First-principles data

We ran HISS on a (110) slab of Cu2Ge3O8 (C2/m, #12) (9.7 Å film) (remark: not the ground state) and found that its maximum spin magnetic moment on a single atom is 0.816 μ_B.

We ran PBEsol+U on a (001) slab of TaTiO4 (P2/c, #13) (10.0 Å film) and found that its maximum spin magnetic moment on a single atom is 0.910 μ_B.

When Ta substituting for V in MgVO3 (Cmcm) (1 in 6) is calculated with r²SCAN, the maximum spin magnetic moment on a single atom is 0.927 μ_B.

When the (110) surface of MnAlSi (I4mm) (10.6 Å film) is calculated with GGA-PBEsol, the maximum spin magnetic moment on a single atom is 1.884 μ_B.

When HoOH (F-43m, #216) is calculated with BEEF-vdW, the maximum spin magnetic moment on a single atom is 3.815 μ_B.

We ran mBEEF on NpO2F2 (neptunyl fluoride) (R-3m, #166) and found that its maximum spin magnetic moment on a single atom is 1.082 μ_B.

We ran HSE on Li2OsCl6 (R-3) and found that its maximum spin magnetic moment on a single atom is 1.623 μ_B.

We ran CAM-B3LYP on a neutral vacant phosphorus site (Va_{P}) in VMnMgP2O8F2 (P-1, #2) (30-atom cell) (remark: doubtful: the result may have an error that comes from the set-up or the analysis) and found that its maximum spin magnetic moment on a single atom is 3.179 μ_B.

We ran HSE03 on iron incorporated on the calcium sublattice (Fe_{Ca}) in infinite-layer CuCaO2 (1 in 8) and found that its maximum spin magnetic moment on a single atom is 4.143 μ_B.

We ran BEEF-vdW on CeP2 (cerium diphosphide) (P21/c, #14) and found that its maximum spin magnetic moment on a single atom is 0.579 μ_B.

We ran r²SCAN on Co2FeF6 (P-31m, #162) and found that its maximum spin magnetic moment on a single atom is 3.780 μ_B.

When MnTi2Ba3O9 (P-3m1, #164) is calculated with GGA-PBEsol, the maximum spin magnetic moment on a single atom is 2.595 μ_B, the E_MCA (positive: easy axis, negative: easy plane) is -0.001 meV per atom, the E_MCA/V (easy axis positive) is -0.010 MJ/m³ and the local orbital moment on the most magnetic species is -0.020 μ_B.

We ran r²SCAN on Fe2BaP2O8 (R-3, #148) and found that its maximum spin magnetic moment on a single atom is 3.654 μ_B. Measurements on Fe2BaP2O8 (R-3) find an ordered moment of 5 μB (for Fe, powder neutron diffraction).

We ran r2SCAN+rVV10 on VMo2WTe8 (P3m1, #156) and found that its maximum spin magnetic moment on a single atom is 1.234 μ_B.

When Pt2MnSe6 (C2/m, #12) is calculated with LDA, the maximum spin magnetic moment on a single atom is 2.856 μ_B.

When the (100) surface of NpAsTe (P4/nmm) (8.1 Å film) is calculated with GGA-PBEsol (remark: doubtful: the result may have an error that comes from the set-up or the analysis), the maximum spin magnetic moment on a single atom is 3.622 μ_B.

We ran r2SCAN+rVV10 on a neutral technetium interstitial (Tc_{i}) in TcCoCl6 (P-31m, #162) (24-atom cell) and found that its maximum spin magnetic moment on a single atom is 2.507 μ_B.

When Cu3As2O8 (P-1, #2) is calculated with r²SCAN (remark: not the ground state), the maximum spin magnetic moment on a single atom is 0.723 μ_B.

We ran GGA-PBEsol on VMg5O6 (C2/m, #12) and found that its maximum spin magnetic moment on a single atom is 2.287 μ_B.

We ran GGA-PBEsol on PtRhFeMg (F-43m, #216) and found that its maximum spin magnetic moment on a single atom is 3.259 μ_B.

We ran r²SCAN on a (100) slab of NiEr2BaO5 (Immm, #71) (3.7 Å film) and found that its maximum spin magnetic moment on a single atom is 2.938 μ_B.

When Pt4Ce3Ge2Si2 (Immm, #71) is calculated with GGA-PBEsol, the maximum spin magnetic moment on a single atom is 0.394 μ_B.

We ran r²SCAN on CrAlF6 (R-3) and found that its maximum spin magnetic moment on a single atom is 2.554 μ_B.

We ran PBEsol+SOC on Na2IrF6 (sodium hexafluoroiridate(IV)) (P-31m, #162) (remark: doubtful: the moment doesn't fit the electron count, so bands are partly filled on this k-mesh) and found that its maximum spin magnetic moment on a single atom is 0.202 μ_B and its maximum absolute m_orb over all atomic sites is 0.424 μ_B.

We ran mBEEF on IrBaSbO6 (P312, #149) and found that its maximum spin magnetic moment on a single atom is 1.144 μ_B.

When Pd2CrO6 (C2/m, #12) is calculated with HSE, the maximum spin magnetic moment on a single atom is 2.293 μ_B.

We ran HSE06+D3(BJ) on arsenic incorporated on the sulfur sublattice (As_{S}) (next to 1 Mo and 2 Nb) in VMoNb2S8 (Pmm2, #25) (12.5% As) and found that its maximum spin magnetic moment on a single atom is 1.440 μ_B.

We ran LDA on a (111) slab of cubic GaPu3 (10.3 Å film) (remark: not the ground state; doubtful: differences from other cells or methods may come from unequal k-meshes, smearings or other settings) and found that its maximum spin magnetic moment on a single atom is 4.916 μ_B.

When rhenium incorporated on the zinc sublattice (Re_{Zn}) in ilmenite-type zinc metastannate (R-3, #148) (1 in 8) is calculated with LDA (remark: doubtful: differences from other cells or methods may come from unequal k-meshes, smearings or other settings), the maximum spin magnetic moment on a single atom is 2.234 μ_B.

When VMnInF6 (P312, #149) is calculated with r2SCAN+rVV10, the maximum spin magnetic moment on a single atom is 4.404 μ_B.

We ran GGA-PBEsol on the (10-10) surface of CoSnF6 (R-3) (6.0 Å film) and found that its maximum spin magnetic moment on a single atom is 2.619 μ_B.

When a (100) surface slab of Ga2ZnV (about 9 Å thick, with Ti for the outermost V) is calculated with vdW-DF-C09 (remark: doubtful), the maximum spin magnetic moment on a single atom is 0.526 μ_B.